Computed values

As measured, unstrained MnPt (P4/mmm) has an ordered moment of 4.3 μB (powder, for Mn, 295 K, neutron diffraction). According to DFT-PBE, MnPt [P4/mmm] (+3% biaxial strain in the (001) plane, other dimensions held) (remark: doubtful: the run may have ended in a false, metastable or unconverged electronic or spin state) has a density of states within about 0.4 eV of the Fermi level of 0.425 states/eV per atom, a largest spin moment on one atom of 4.230 μB, an energy relative to the unstrained cell of 25.32 meV/atom and a mean in-plane stress, positive in tension of 8.396 GPa.
According to DFT (LDA), Ti5SnN6 [C2/m, monoclinic] has a density of states within about 0.4 eV of the Fermi level of 0.443 states/eV per atom.
At the DFT-PBEsol level, W2GeSi3 [I4_1md, tetragonal] (+2% uniaxial strain along [001], other dimensions held) shows a density of states within about 0.4 eV of the Fermi level of 0.178 states/eV per atom.
At the DFT (LDA) level, V2TaNbO8 [C2/m, monoclinic] (-3% biaxial strain in the (100) plane) shows a density of states within about 0.4 eV of the Fermi level of 0.559 states/eV per atom, a spin polarisation near the Fermi level of 53.15 %, a largest spin moment on one atom of 1.282 μB, an energy relative to the unstrained cell of 14.70 meV/atom and a mean in-plane stress, positive in tension of -7.175 GPa.
At the DFT-PBE level, 4Hc-TaSe2 (remark: doubtful) shows a density of states within about 0.4 eV of the Fermi level of 0.648 states/eV per atom.
At the DFT-PBEsol level, RuMo3Si8 [Cmmm] (+2% uniaxial strain along [010]) shows a density of states within about 0.4 eV of the Fermi level of 0.366 states/eV per atom, an energy relative to the unstrained cell of 6.655 meV/atom and a uniaxial stress, positive in tension of 7.184 GPa.
At the DFT-r2SCAN level, Cd3Zn3S5Se [Pmm2] (at 4 GPa) (remark: doubtful) shows a density of states within about 0.4 eV of the Fermi level of 0.049 states/eV per atom.
At the DFT (LDA) level, Ge2Si5C5 [Cm] (at 4 GPa) shows a density of states within about 0.4 eV of the Fermi level of 0.257 states/eV per atom.
According to DFT (LDA), InBN2 [Cm] (at 12 GPa) has a density of states within about 0.4 eV of the Fermi level of 0.086 states/eV per atom.
According to SCAN, In6Sb5N [P31m, trigonal] (-3.6% biaxial strain in the (0001) plane) has a density of states within about 0.4 eV of the Fermi level of 0.119 states/eV per atom.
At the DFT-PBE level, HfZr5N6 [P-6m2, hexagonal] (-1.2% biaxial strain in the (11-20) plane) shows a density of states within about 0.4 eV of the Fermi level of 0.257 states/eV per atom, an energy relative to the unstrained cell of 6.322 meV/atom and a mean in-plane stress, positive in tension of -6.862 GPa.
According to LAK, InVTe4 [P2_1/m, monoclinic] (no spin) has a density of states within about 0.4 eV of the Fermi level of 0.664 states/eV per atom.
According to DFT-PBEsol, NaLiMn4S8 [F-43m] (remark: doubtful) has a density of states within about 0.4 eV of the Fermi level of 0.491 states/eV per atom and a spin polarisation near the Fermi level of -84.69 %.
According to DFT (LDA), TaWMo2Se8 [P3m1, trigonal] has a density of states within about 0.4 eV of the Fermi level of 0.205 states/eV per atom.
According to DFT (LDA), Ti2TaAlC2 [P6_3/mmc, hexagonal] (-1.2% biaxial strain in the (0001) plane) has a density of states within about 0.4 eV of the Fermi level of 0.353 states/eV per atom.
According to DFT-PBE, Nb2CN [Imma] (-0.5% uniaxial strain along [100]) has a density of states within about 0.4 eV of the Fermi level of 0.430 states/eV per atom, an energy relative to the unstrained cell of 0.242 meV/atom and a uniaxial stress, positive in tension of -2.446 GPa.
At the DFT-r2SCAN level, NaCdC12 [P6/mmm, hexagonal] shows a density of states within about 0.4 eV of the Fermi level of 0.144 states/eV per atom.
According to GFN1-xTB (tight binding), NbW3S8 [Pmm2, orthorhombic] (+3.6% biaxial strain in the (010) plane) has a density of states within about 0.4 eV of the Fermi level of 0.329 states/eV per atom, an energy relative to the unstrained cell of 27.08 meV/atom and a mean in-plane stress, positive in tension of 6.527 GPa.
According to DFT (LDA), TaW2ReS8 [P2/m, monoclinic] has a density of states within about 0.4 eV of the Fermi level of 0.515 states/eV per atom.
According to DFT-r2SCAN, WMo2VS8 [Imm2, orthorhombic] has a density of states within about 0.4 eV of the Fermi level of 0.216 states/eV per atom.
According to PBE+D3(BJ), WMoTe4 [P2_1/m, monoclinic] (-3.6% uniaxial strain along [010], other dimensions held) has a density of states within about 0.4 eV of the Fermi level of 0.357 states/eV per atom, an energy relative to the unstrained cell of 13.99 meV/atom and a uniaxial stress, positive in tension of -4.854 GPa.
At the DFT-PBE level, Tl2Pb2CrO6 [I4/mmm, tetragonal] shows a density of states within about 0.4 eV of the Fermi level of 0.395 states/eV per atom and a spin polarisation near the Fermi level of 34.80 %.
At the DFT (LDA) level, HfSnO2 [P321, trigonal] shows a density of states within about 0.4 eV of the Fermi level of 0.419 states/eV per atom.
At the DFT-PBEsol level, Sn3Pb3P8 [P-6, hexagonal] (at 1 GPa) shows a density of states within about 0.4 eV of the Fermi level of 0.500 states/eV per atom.
According to DFT-r2SCAN, HfTaO4 [P2_1/c, monoclinic] (remark: doubtful) has a density of states within about 0.4 eV of the Fermi level of 0.466 states/eV per atom.
At the DFT-PBE level, Bi8Se3Te [P3m1] shows a density of states within about 0.4 eV of the Fermi level of 0.492 states/eV per atom.
According to PBE+D3(BJ), NbW3S3Se5 [Pm, monoclinic] (+2.4% biaxial strain in the (001) plane) has a density of states within about 0.4 eV of the Fermi level of 0.239 states/eV per atom, an energy relative to the unstrained cell of 15.68 meV/atom and a mean in-plane stress, positive in tension of 5.329 GPa.
At the DFT-PBE level, Ba3SrSi8 [Cmmm, orthorhombic] (-0.8% biaxial strain in the (001) plane) shows a density of states within about 0.4 eV of the Fermi level of 0.490 states/eV per atom.
According to DFT-PBE, Pt10In2CS [Pmmm, orthorhombic] (at 3 GPa) has a density of states within about 0.4 eV of the Fermi level of 0.384 states/eV per atom.
According to PBE+U, Cu3GeO4 [C2/m, monoclinic] (on the lattice of Sn3GeO4) has a density of states within about 0.4 eV of the Fermi level of 0.369 states/eV per atom.
At the DFT (LDA) level, WTi3O8 [C222, orthorhombic] (remark: doubtful) shows a density of states within about 0.4 eV of the Fermi level of 0.553 states/eV per atom and a spin polarisation near the Fermi level of 30.31 %.
At the DFT-PBEsol level, WAsO5 [Pnma, orthorhombic] (on the lattice of WPO5) (remark: doubtful) shows a density of states within about 0.4 eV of the Fermi level of 0.330 states/eV per atom.